DFT results

A sheet of Al6Te3SeS2 was studied in HSE06@PBE (remark: doubtful), where its ionization potential (IP) equals 5.87 eV.
Within PET-MAD-S 1.6 (machine-learned potential), KLi2BN2 (space group No. 139) is found to have an elastic stiffness constant C44 of 23.38 GPa.
AlB3N4 (space group Pmm2) was studied in r2SCAN+D3(BJ), where its average volume per atom equals 10.3 Å^3/atom.
Within DFT-PBE, monoclinic NaOH ((001)-plane biaxial strain: +2%) is found to have an average volume per atom of 11.5 Å^3/atom. In experiments on unstrained NaOH (P21/m), the volume is 10.98 Å³/atom (diffraction).
MgS (space group No. 186) was studied in DFT-HSE06, where its calculated band-gap energy equals 4.56 eV.
Within PBE0@PBE, ZnSiN2 (space group R3m) (+2.4% biaxial strain in the (0001) plane, other dimensions held) is found to have a calculated direct band gap of 2.606 eV.
Within DFT (LDA), GaB3N3As (space group No. 8) (external pressure of 4 GPa) is found to have an average volume per atom of 10.8 Å^3/atom.
Within GW (G0W0 from PBE), BaMgSeTe (space group No. 160) is found to have a calculated band-gap energy of 2.65 eV.
zinc-blende GaAs (space group No. 216) was studied in MACE-MPA-0 (machine-learned potential), where its formation enthalpy equals -0.35 eV atom⁻¹. When GaAs (F-43m) is measured, the formation enthalpy is -74 kJ/mol, or -0.383 eV/atom (zincblende).
BaSrIrO4 (space group No. 107) ((001)-plane biaxial strain: -3%) was studied in DFT-PBEsol, where its a equals 3.832 Å, its lattice parameter c equals 13.19 Å, its mass per unit volume equals 8.250 g/cm3, its average nearest-neighbour interatomic distance equals 2.156 Å, its shortest Ba–neighbor distance in the first coordination shell equals 2.571 Å and its longest Ba bond length in the first coordination shell equals 2.871 Å.
Mn3Fe3GaBi (space group P-6m2) (-3% uniaxial strain along [0001]) was studied in DFT-PBEsol, where its calculated band-gap energy equals 0.00 eV.
Ti4C3N (space group R-3m) (on the lattice of Zr4C3N) was studied in DFT-PBE, where its mean density of states in a window of roughly ±0.2 eV centred on EF equals 0.252 states/eV per atom.
B2 FeCo (space group No. 221) was studied in DFT-PBE, where its a equals 2.842 Å, its mass per unit volume equals 8.307 g/cm3 and its average nearest-neighbour interatomic distance equals 2.461 Å. In experiments on it, a = 2.85 Å (simple cubic) and the density is 8.2 g/cm³ (wairauite).
Within DFT-HSE06, ScN (space group No. 187) is found to have a calculated direct band gap of 0.922 eV. In experiments on ScN (rock-salt, Fm-3m), the smallest direct gap is 2.1 eV.
Within DFT-PBE, Li2SbNbO6 (space group No. 146) is found to have an electron band mass of 0.72 m_0.
Within MACE-MPA-0 (machine-learned potential), ZnSnO3 (space group R32) (remark: without LO-TO splitting) is found to have a highest phonon wavenumber at q = 0 (without LO–TO splitting) of 630 cm^-1.
Co2Al3 (space group No. 166) was studied in DFT-PBEsol, where its orientationally averaged ρλ figure of merit equals 8.238 10⁻¹⁶ Ω m², its (ρλ)_ab equals 9.212 10⁻¹⁶ Ω m² and its bulk resistivity × MFP, c direction equals 6.800 10⁻¹⁶ Ω m².
cubic perovskite PbVO3 was studied in PW91 (remark: doubtful), where its magnetic moment per atom equals 0.18 Bohr magnetons per atom.
Y2ScAlO6 (space group No. 148) was studied in DFT-PBEsol, where its electron band mass equals 0.83 m_0.
Hg2Zn6S7Se (space group P3m1) (+2% biaxial strain in the (11-20) plane, other dimensions held) was studied in HSE06@PBE, where its calculated direct band gap equals 1.496 eV.
Pb2Ta2O7 (space group No. 227) (at the lattice parameters of Cd2Ta2O7) was studied in DFT-PBEsol, where its average nearest-neighbour interatomic distance equals 2.037 Å and its avg. NN distance at the Pb site (2 neighbors) equals 2.247 Å.
Within optB88-vdW, ordered WSe1.5Te0.5 (space group No. 25) is found to have an electron band mass of 0.62 m_0.
Within DFT-PBE, In2Al3PAs4 (space group No. 8) (remark: doubtful) is found to have a static k value of 13.6.
Within HSE06@PBE, Mg2GeSiO6 (space group R3) (+2% biaxial strain in the (0001) plane) is found to have a calculated direct band gap of 6.003 eV.
Pb2SO5 (space group C2/m) was studied in HSE06@PBE, where its calculated direct band gap equals 4.504 eV.
BaInNH2 (space group No. 187) was studied in DFT-PBE (remark: doubtful: it includes the strain energy of another functional's geometry), where its formation enthalpy equals 0.04 eV atom⁻¹.
Within r2SCAN+rVV10, ScCl3 (space group No. 148) ((0001)-plane biaxial strain: +4.5%) is found to have a hole effective mass (harmonic mean over directions) of 1.300 m_0, a strain energy Es of 18.96 meV per atom and a mean in-plane stress σ∥ (positive = tensile) of 2.485 GPa.
Within DFT-PBE, ScInAl2O6 (space group No. 146) (-1.5% uniaxial strain parallel to [0001]) is found to have an average volume per atom of 10.2 Å^3/atom.
Within DFT-HSE06, Hf2ZrVTe8 (space group No. 164) is found to have a calculated band-gap energy of 0.00 eV.
Within PET-OMAD-S (machine-learned potential), vacancy-ordered double perovskite Cs2ZrI6 ((001)-plane biaxial strain: +1.6%) is found to have a strain energy Es of 1.020 meV per atom and a mean in-plane stress σ∥ (positive = tensile) of 0.236 GPa.
monoclinic HfO2 ((001)-plane biaxial strain: -2.4%) was studied in DFT-PBEsol, where its electron band mass equals 1.22 m_0.
PdPtGe (space group No. 38) (under +3.6% shear between [010] and [001]) was studied in PET-MAD-S 1.6 (machine-learned potential), where its strain energy Es equals 1.255 meV per atom and its τ equals 0.759 GPa.